Simulation summary

La2Cu5PdAl (space group Cm) was studied in PET-OMat-S (machine-learned potential), where its G_H equals 18.38 GPa, its polycrystalline Young's modulus (Hill) equals 51.26 GPa, its max. Γ phonon freq. (computed cell) equals 263.9 1/cm, its isotropic Poisson ratio (VRH) equals 0.395, its longitudinal wave speed c_L in a polycrystal equals 3.755 km/s and its v_t (polycrystal) equals 1.567 km/s. La3Cu4P4 (space group Immm) was studied in r²SCAN, where its unit cell dimension a equals 4.056 Å, its lattice parameter b equals 4.198 Å and its unit-cell edge length c equals 23.58 Å. a (110)-oriented AuCu2Zn surface (space group Pmmm) (slab thickness = 13.1 Å) was studied in r²SCAN, where its surface energy γ equals 1.14 J m⁻². A Ca_{Au}^0 center (5-fold site) in Ca2Au3InGa4 (space group P-4m2) (calculated in a cell of 30 atoms) was studied in HISS, where its density of states within about 0.4 eV of the Fermi energy equals 0.318 states/eV per atom. Within BEEF-vdW, a Cu_{Fe} center in FeCo5 (space group P-62m) (1 of 6 replaced) (remark: doubtful: it includes the strain energy of another functional's geometry) is found to have a substitution energy of 0.16 eV. Within MACE-MPA-0 (machine-learned potential), Fe4Ru8MgInGa2 (space group I4/mmm) is found to have a bulk modulus B_0 of 200 GPa. Within HSE, a V_{Sr}^0 center (16-fold site) in Sr5Al6 (space group P-6m2) (Al-rich limit, 33-atom supercell) (remark: doubtful: it includes the strain energy of another functional's geometry) is found to have an E_form of 0.97 eV. Within r²SCAN, a (11-20)-oriented CaCoNi2Ga4 surface (space group R-3m) (slab thickness = 10.0 Å) is found to have an average nearest-neighbour interatomic distance of 2.473 Å, a slab thickness between the outermost nuclei of 8.311 Å and a shortest interatomic contact of 2.354 Å. Within SevenNet-l3i5 (machine-learned potential), CaMg3La2Pt4 (space group C222) is found to have a cell volume per atom of 22.4 Å^3/atom. Within HSE, a (110)-oriented half-Heusler TiNiSb surface (slab thickness = 6.2 Å) is found to have a density of states within about 0.2 eV of the Fermi energy of 0.552 states/eV per atom. Within HSE, a V_{Pt}^0 center (next to 2 Ni and 7 Y) in Y3Pt2Ni (space group P2_1/m) (calculated in a cell of 24 atoms) is found to have a density of states within about 0.4 eV of the Fermi energy of 0.560 states/eV per atom. Ca2HfO4 (space group Pbam) was studied in r2SCAN+SOC, where its cell volume per atom equals 13.1 Å^3/atom. A V_{O}^0 center (site 4 of 4) in CaB2O4 (space group P1) (calculated in a cell of 28 atoms) was studied in HSE, where its average outward movement of the atoms coordinating the defect site equals -0.231 Å and its largest host-atom relaxation distance equals 0.724 Å. Ca2Pd3Pt3Al4 (space group Cmmm) was studied in HSE, where its calculated band gap E_g equals 0.00 eV. Within rVV10, a V_{F}^0 center (site 3 of 3) in W2OF8 (space group C2/m) (33-atom simulation cell, with respect to the elemental phases) is found to have an E_form of 4.70 eV. ordered PdSe0.5Te0.5S (space group P1) was studied in MS-PBEl (remark: doubtful: it includes the strain energy of another functional's geometry), where its energy of mixing ΔE_mix (reference states: Pd2SeS3 and Pd2SeTe3, both in space group P21) equals 24.24 meV/atom. a (100)-oriented ordered PbSe0.5Te0.5 surface (space group I4_1/amd) (slab thickness = 9.4 Å) was studied in HSE, where its calculated band gap E_g equals 1.04 eV. In the lab, bulk PbSe0.5Te0.5 (alloy, Fm-3m) shows a band gap of 0.3 eV (300 K, optical gap). The (100) surface of Hg3STe2 (space group Cmc21) (6.7 Å film) was studied in GGA-PBEsol, where its surface energy γ equals 0.17 J m⁻². K4NaLiP2 (space group C2/m) was studied in r²SCAN (remark: doubtful: the cell and its end members may not have kept one structure), where its energy of mixing ΔE_mix (reference states: K2NaP and K2LiP, both in space group P63/mmc) equals 5.157 meV/atom. Within r²SCAN, B5P2AsSb2 (space group Imm2) is found to have an electron band mass of 0.38 m0. a (010)-oriented Cu2ZnSnSeTe3 surface (space group Cm) (slab thickness = 12.7 Å) was studied in r²SCAN, where its electron affinity equals 4.30 eV. The (10-10) surface of KSrBi (space group P63/mmc) (15.3 Å film) was studied in r²SCAN, where its average nearest-neighbour interatomic distance equals 3.392 Å, its slab thickness between the outermost nuclei equals 13.69 Å and its shortest interatomic contact equals 3.305 Å. An As_{Ga}^0 center (site 2 of 3) in ordered In0.625Ga0.375As0.5Sb0.5 (space group P1) (32-atom simulation cell, with respect to the elemental phases) was studied in DFT-LDA (remark: doubtful: it includes the strain energy of another functional's geometry), where its E_form equals 1.24 eV. The (11-20) surface of AgIn3 (space group P-6m2) (9.7 Å film) was studied in PBEsol+D3(BJ) (remark: doubtful: the cells may differ in a second way, such as a distortion that only some of them made, so their differences needn't come from the stated change), where its WF equals 4.02 eV.